formula, space group, system, theory, remark, result, measured
K adatom on suspended single-layer 1H-MoS2 with a single Re_Mo substitution, -, at the highest point of the minimum-energy path through the sheet, r2SCAN+rVV10, -, shortest K–Mo distance d_min 2.89 Å; energy penalty for distorting the sheet 7.45 eV, -
"amorphous mixed oxide of indium, gallium and zinc in the atomic proportions 2:1:3", -, "O atom (bonded to 1 Ga and 2 Zn at 1.77 to 1.97 Å), pristine structure from quench run 2", HSE06 on r2SCAN geometries, such values missed their lab check; a learned potential made the glass, C_Q(¹⁷O) 4.89 MHz, -
gaseous C6H5Cl, -, name: chlorobenzene, binary-encounter-Bethe (BEB) theory on Hartree-Fock orbitals with an ωB97M-V threshold, not checked against measurements, electron energy at the peak of the ionisation cross section 74 eV, -
"NH2- and NH-covered beta-phase Si3N4(0001) (6.0 and 6.0 per nm², respectively)", -, "O atom (in C6O6W; bonded to C; 4.3 Å above the adsorbate-free surface's top heavy atom; one of 4 alike) of reacted W(CO)6 (turned into C6H2NO6W (with NH2 from the slab, on Si)), at a coverage of 0.67/nm²", r2SCAN on r2SCAN+rVV10 geometries, other products may be lower, "net Bader charge of the oxygen atom in the ground state -1.16 e; Bader charge of O with the core hole (hole charge included) -0.69 e; screening electrons gained by the adsorbate with the core hole (Bader count, which overstates charge transfer) 0.11; range of initial-state O 1s core-level shifts among like atoms (max − min) 0.22 eV", -
TiAl (titanium aluminide), "P4/mmm, no. 123", "randomly located titanium vacancy defects (V_Ti), c = 11.8/100 per lattice site, or 24% relative to Ti sites only", LDA on PBEsol geometries, "the lattice partly rebuilt itself on relaxing; a cell changed shape, which a film might not allow; not fully relaxed", DOS at EF 0.80 states/(eV atom), -
"silicon (100) surface, 2×1 dimer reconstruction, with one hydrogen atom on each dimer atom", -, "reaction Si-H* + Hf(MeCp)2Me2 → Si-Me* + HfH(MeCp)2Me (Hf(MeCp)2Me2 = dimethylbis(methylcyclopentadienyl)hafnium), cell footprint 1.18 nm²", r2SCAN+rVV10, -, "d_Si-C (new bond, product state) 1.89 Å", -
"a-SiO2 (normal density, bond-switching model)", -, "reaction Si-O + HF → Si-F + H-O of one molecule with one Si-O bond, typical-bond average, N = 3", r2SCAN+rVV10, "barely checked against measurements; the glass is a bond-switching model; probably about 0.2 eV too low, to judge by coupled cluster on molecules", reaction barrier measured from the free molecule and the empty glass 1.12 eV; activation energy relative to the molecule's lowest-energy state next to the bond 1.53 eV, -
the gas-phase reaction V(NEtMe)4 → VH(NEtMe)3 + MeN=CHMe, -, -, transition-state theory on r2SCAN-D4//PBE0-D3(BJ), not checked against measurements, log10 of the high-pressure-limit rate constant in s⁻¹ at 200 °C -9.1; log10 of the high-pressure-limit rate constant in s⁻¹ at 300 °C -5.3; log10 of the high-pressure-limit rate constant in s⁻¹ at 400 °C -2.5, -
CaNiN (calcium nickel nitride), "P42/mmc, no. 131", -, PBEsol, -, a 3.5107 Å; length of lattice vector c 6.9679 Å, "a = 3.581, c = 7.01 Å (powder X-ray diffraction)"
"slab model of the orthorhombic Pca21 ZrO2 (101) surface (free-standing, 8 cation layers)", -, "polar axis ∥ c, 3 (O → NH)/37 Å² on each face, +/− faces defined by as-cut P", r2SCAN+rVV10, "not checked against measurements; the film left that phase as it relaxed, and what it became depends on the search", interlayer relaxation between cation layers 7 and 8 relative to the bulk (numbered from the positive polar surface) -16.6 %, -
CaPtSb, "Pnma, no. 62", r2SCAN-optimized geometry with lattice parameters b < a < c, LAK + Boltzmann transport with a constant mean free path, not checked against measurements, "Δρ⊥/ρ0 (orbital, averaged over three axes, Bλ = 100 T·nm) 2.0 %; Δρ⊥/ρ0 (orbital, averaged over three axes, Bλ = 1000 T·nm) 46 %; orbital contribution to the longitudinal magnetoresistance at Bλ = 100 T nm, averaged over x, y and z 1.0 %; orbital contribution to the longitudinal magnetoresistance at Bλ = 1000 T nm, averaged over x, y and z 22 %", -
the reaction Ni(CH2CHCH2)2* → Ni(CH2CHCH2)(CH2CCH2)* + H* on Ni-terminated δ-Ni2Si(100) (axes b < a < c), -, -, rev-vdW-DF2, this method missed its lab check, "energy barrier for the surface reaction from the adsorbed initial state 0.80 eV; apparent activation barrier, referenced to the gas-phase reactant -2.07 eV", -
gas-phase reaction AlClF2 → AlClF + F, -, -, r2SCAN-D4//PBE0-D3(BJ), not checked against measurements, ΔrH(298 K) 628.2 kJ mol⁻¹, -
interstitial B at the Σ5 (210)[001] symmetric tilt grain boundary in CsCl-type RuAl, -, 2.51 solute atoms per nm², LAK + Landauer transport, the same calculation in r2SCAN missed its lab check on pure metals' clean boundaries; the solute changed the boundary's structure; may not be converged, additional specific resistance due to the solute -0.19 fΩ m²; resistance-area product 1.76 fΩ m²; average reflection probability R 70.0 %; Landauer conductance divided by cross-sectional area 0.3985 ×10¹⁵ S/m², -
"AlN (wurtzite), Ga content 16.7% of cation sites", -, "stress-free, single Al40Ga8N48 special quasirandom structure, collective polarization reversal through the hexagonal-BN-like intermediate", HSE06 on r2SCAN+rVV10 geometries, not checked against measurements, "energy barrier to polarisation reversal, ΔEb 287.9 meV per formula unit", -
"atomic Cl adsorbed on hydroxylated anatase TiO2(001), with 4.7 terminal OH per nm²", -, coverage 0.78 per nm², ωB97M-V//r2SCAN+rVV10, not checked against measurements; the real surface's reconstruction is left out, "electronic adsorption energy ΔE_ads, exothermic negative -0.33 eV; adsorption energy relative to ½ Cl2 0.92 eV", -
a-InGaZnO4 (cooling rate 3 K/ps), -, "O atom (neighbours Ga at 1.82 Å (which has 4 O), Ga at 1.89 Å (4 O), In at 2.24 Å (6 O); 1.53 Å from the defect) at an O vacancy (charge +2; the missing O was bonded to 2 Ga and 1 Zn; nearest metals Ga at 1.9 Å, Ga at 2.0 Å, Zn at 2.7 Å, Zn at 2.8 Å and Zn at 3.2 Å)", r2SCAN ΔSCF, "not checked against measurements; a learned potential made the glass; without the cell's charged background, about 0.2 eV higher per unit of positive charge", O 1s core-level binding energy shift relative to the O average in the defect-free film 0.62 eV, -
"Ca/Nb co-substituted Pca2₁ Hf0.5Zr0.5O2 (Ca on 6.25% of cation sites, Nb on 12.5% of cation sites)", -, "unstressed, one Hf13Zr13Nb4Ca2O64 SQS, uniform polarization inversion, SA-type oxygen displacement across the cation planes, Pbcm structure on the path", HSE06 on r2SCAN+rVV10 geometries, not checked against measurements, "energy barrier to polarisation reversal, ΔEb 163.0 meV per formula unit", -
"amorphous Al2O3 with an OH density of 7.2 per nm², holding the product of O-H* + MoOCl4 → O-MoOCl3* + HCl", -, "reaction MoOCl3* + H2 → MoHCl3(OH)*, 10 Pa gas pressure, 1.11 nm² cell", transition-state theory on HSE06-D3(BJ)//r2SCAN+rVV10, not checked against measurements; one patch of a glass that a learned potential made; the slab has a lower form; with estimated vibrations, "log10 of the first-order rate constant for reaction of the adsorbed species, in s⁻¹, at 250 °C -7.8", -
"dissociative attachment (e + GaCl → Ga + Cl⁻, gas phase)", -, -, PBE0-D3(BJ)//ωB97X-D3(BJ), not checked against measurements, thermochemical threshold at 0 K 1.21 eV, -
the gas-phase dissociation CHF2Br⁺ → CF2Br⁺ + H, -, -, ωB97M-V//ωB97X-D3(BJ), not checked against measurements, ΔE of dissociation at 0 K 1.65 eV, -
gas-phase reaction Al(vinyl)Cl2 → AlHCl2 + C2H2, -, -, PBE0-D3(BJ), -, transition-state imaginary wavenumber (magnitude) 683 cm^-1; TS C-H bond distance (cleaving bond) 1.847 Å; TS Al-C bond distance (cleaving bond) 2.084 Å; Al-H distance of the forming bond at the TS 1.627 Å, -
single Pd atom on freestanding h-BN monolayer with a 21.8° tilt grain boundary of pentagon-heptagon (5-7) pairs containing N-N bonds, -, -, HSE06+rVV10 on r2SCAN+rVV10 geometries, the same calculation in r2SCAN+rVV10 missed its lab check, "E_bind at the most favourable binding site, free-atom reference, positive when bound 1.07 eV; ETS (through-sheet penetration, free atom = 0) 2.87 eV; lowest-energy-site energy with respect to an adatom on the pristine monolayer -0.08 eV; ETS for penetration vs. adatom on the pristine sheet 3.86 eV", -
gas-phase conversion of BBr3 to BBr2OCHO via protonolysis by HCOOH with release of HBr, -, -, CCSD(T)//ωB97X-D3(BJ), -, ΔrH(298 K) -25.2 kJ mol⁻¹, -
"CHF3 adsorbed on fluorinated monoclinic HfO2(-111), with 18.3 F per nm²", -, "coverage 0.76 per nm², intact", r2SCAN+rVV10, "the surface is metastable, as it has a lower form", length of the shortest adsorbate-to-surface F-Hf bond 2.60 Å; largest change in C-F bond length on adsorption 0.055 Å; largest change in C-H bond length on adsorption -0.002 Å, -
reaction CH2C* → CH2* + C* on Ni/Si-terminated NiSi(010) (axes b < a < c), -, -, rev-vdW-DF2, not checked against measurements, ΔE of reaction with adsorbates at infinite separation 0.29 eV, -
carbon at the (20-21)[1-210] symmetric tilt grain boundary in hcp ruthenium, -, area per solute atom of 0.72 nm², r²SCAN, only its sign was checked against measurements; the host has moments that may be an artifact, "Δ(2γ_int) per solute atom in the Rice-Wang model, solute in the as-cleaved position (negative = embrittling) -0.03 eV; solute-induced change in work of separation, without solute migration to a more stable surface site -0.01 J/m2", -
anatase TiO2 co-doped with 1 N substituting for O and 1 interstitial H per 8 formula units, -, "T = 0 K, single domain, strain fixed at the zero-stress geometry, most favorable configuration found, SG Cm, ideal anatase cell axes, a ≤ b", LDA, the same calculation in r2SCAN+rVV10 missed its lab check, secant permittivity along b between ±1 MV/cm 53.1; P(1 MV/cm) − P(0) along b 4.61 μC/cm²; energy stored per unit volume in a 1 MV/cm field parallel to b 2.29 J/cm³, -
isolated neutral Cd–La atom pair, -, most stable electronic state found within the spin-unrestricted approach, scalar-relativistic r2SCAN, -, number of excess majority-spin electrons at a distance of 1.6 Å 3; number of excess majority-spin electrons at a distance of 1.8 Å 3; number of excess majority-spin electrons at a distance of 2 Å 3; number of excess majority-spin electrons at a distance of 2.2 Å 3; number of excess majority-spin electrons at a distance of 2.4 Å 3; number of excess majority-spin electrons at a distance of 2.6 Å 3, -
gaseous Mg(NMe2)⁺, -, "triplet, cation of: (dimethylamido)magnesium", ωB97X-D3(BJ), a ground state's spin is unsure, q_Hirshfeld(Mg) 0.65 e; Hirshfeld group charge q(NMe₂) 0.35 e; Hirshfeld atomic spin population of magnesium 0.95; Hirshfeld spin on the dimethylamide ligand 1.05, -
amorphous In-Ga oxide (In:Ga = 1:2), -, "O atom (bonded to 1 In and 2 Ga; 2.72 Å from the defect) at an O vacancy holding two H (charge +2; as one H on metal and a hydroxyl; the missing O was bonded to 1 In and 2 Ga; nearest metals Ga at 1.8 Å, In at 2.1 Å, Ga at 2.2 Å, In at 3.3 Å and Ga at 3.6 Å)", r²SCAN, "not checked against measurements; a learned potential made the glass; the structure isn't a minimum in HSE06; without the cell's charged background, about 0.2 eV higher per unit of positive charge; with the core hole its sign may differ", "ΔEB(O 1s, initial state) with respect to the pristine-film O average -0.48 eV; O 1s BE shift (initial state only, same atom, defective minus pristine) 0.41 eV", -
"AlN, layered hexagonal, buckling suppressed by constraint, cation-site dopants Zn (16.7%) and Hf (16.7%)", -, "zero stress, one Al32Zn8Hf8N48 special quasirandom structure (SQS)", LDA, the same calculation in HSE06 missed its lab check, calculated band gap Eg (counting any defect levels) 0.7 eV, -